Calculated properties

Calculations on orthorhombic niobium molybdenum nitride NbMoN2 (Pmm2) with r²SCAN yield a density of states N(E) averaged over approximately EF ± 0.4 eV of 0.385 states/eV per atom.
With r²SCAN, we obtain for orthorhombic sodium silver chloride NaAgCl2 (Pmmn) (remark: doubtful: it includes the strain energy of another functional's geometry) a formation energy from the elements of -1.36 eV per atom.
Calculations on tetragonal Br1 Cl1 Mg1 Na4 Te2 (I4mm) with LDA yield a total (electronic + ionic) dielectric constant of 13.5.
Calculations on a slab model of the (010) surface of titanium silicide TiSi (about 7 Å thick) with AM05 yield a density of states N(E) averaged over approximately EF ± 0.2 eV of 0.680 states/eV per atom.
With GGA-PBEsol, we obtain for a sheet of BiScSeTe2 an ionization potential (IP) of 5.39 eV.
With GGA-PBE, we obtain for rhombohedral lithium tantalum niobium oxide Li2TaNbO6 (R3) (remark: doubtful: the result may have an error that comes from the set-up or the analysis) an average electron effective mass of 1.40 m₀.
Calculations on orthorhombic intermetallic TiMo (Cmmm) with r²SCAN yield a calculated band-gap energy of 0.00 eV.
With PBE+D3(BJ), we obtain for a freestanding sheet of hexagonal ordered GaTe0.5Se0.5 (P63mc) (1 layer) an average nearest-neighbor distance ⟨dNN⟩ of 2.519 Å, a thickness between the outermost atoms of 4.919 Å and an a-axis lattice constant of 3.933 Å.
With GGA-PBE, we obtain for w-BN (P63mc) an a-axis lattice constant of 2.554 Å, a c lattice constant of 4.224 Å, a D_calc of 3.453 g/cm^3, an average nearest-neighbor distance ⟨dNN⟩ of 1.567 Å and a shortest nearest-neighbor distance of 1.567 Å. When it is measured, a = 2.553, c = 4.228 Å (wurtzite, XRD) and the density is 3.487 g/cm³ (wurtzite).
With GGA-PBEsol, we obtain for wurtzite ZnTe(11-20) (6.5 Å film) (remark: doubtful: it includes the strain energy of another functional's geometry) a γ_surf of 0.31 J/m2. When ZnTe (F-43m) is measured, the surface energy is 0.56 J/m² ((110) face, fracture energy, fracture experiments).
With GGA-PBEsol, we obtain for cubic rubidium titanium selenide Rb4TiSe4 (P-43m) an a-axis lattice constant of 6.823 Å.
With PBE+D3, we obtain for a freestanding sheet of Al1 B1 N2 (remark: doubtful: the cell and its end members may not have kept one structure) a mixing energy relative to isostructural BN and AlN sheets of 292.4 meV per atom.
With rSCAN, we obtain for a freestanding sheet of monoclinic ordered Hf0.5Zr0.5Se2 (C2/m) (2 layers) an electron affinity of 5.23 eV.
Calculations on neutral vanadium on the Hf site (site 1 of 2) in tetragonal aluminum hafnium vanadium oxide AlHf2VO8 (I-4) (24-atom cell) with GGA-PBE yield an avg. 1NN radial relaxation around the defect (+ outward, − inward) of -0.048 Å and a largest displacement magnitude among host-lattice atoms of 0.210 Å.
Calculations on rhombohedral Al4C3(10-11) (R-3m) (5.8 Å film) with GGA-PBE yield a calculated band-gap energy of 1.69 eV. Measurements on bulk Al4C3 (R-3m) find a band gap of 3.0 eV (approximate value).
Calculations on a neutral missing Ag atom in orthorhombic intermetallic MgAg2 (Cmcm) (36-atom cell) with GGA-PBEsol yield an avg. 1NN radial relaxation around the defect (+ outward, − inward) of -0.029 Å and a largest displacement magnitude among host-lattice atoms of 0.161 Å.
Calculations on hexagonal close-packed Al with GGA-PBEsol yield an a-axis lattice constant of 2.843 Å and a c lattice constant of 4.676 Å.
Calculations on tetragonal intermetallic RhAuPb4(100) (I422) (7.0 Å film) with LDA (remark: doubtful: it includes the strain energy of another functional's geometry) yield a γ_surf of 0.72 J/m2.
With GGA-PBEsol, we obtain for Cu substituting for Zn (site 2 of 2) in MgZn4O5 (I4/mmm) (1 in 20) an energy of substitution of 2.21 eV.
Calculations on face-centered cubic Ir(110) (8.2 Å film) with GGA-PBEsol yield an E_vac − EF of 5.10 eV. Experimentally, the (110) surface of Ir (Fm-3m) has a work function of 5.42 eV (fcc, single crystal, (110) face, field emission retarding potential).
With PBE+D3(BJ), we obtain for a sheet of CdTeMoO6 (P-421m) (2 layers) an ionization potential (IP) of 8.04 eV.
Calculations on vacancy-ordered double perovskite Cs2TeCl6(111) (Fm-3m) (18.1 Å film) with PBEsol+D3 (remark: doubtful: it includes the strain energy of another functional's geometry) yield a γ_surf of 0.17 J/m2.
With GGA-PBEsol, we obtain for rock salt NbC(001) (Fm-3m) (9.0 Å film) an E_vac − EF of 3.72 eV. Experimentally, NbC (Fm-3m) has a work function of 4.1 eV.
Calculations on a Sn-on-Al substitution (site 2 of 3) in rhombohedral ordered Al1.5Ga0.5O3 (R3) (16.7% Sn) with PBEsol+D3(BJ) (remark: doubtful) yield a total magnetic moment per cell of 0.440 μ_B and a maximum spin magnetic moment on a single atom of 0.126 μ_B.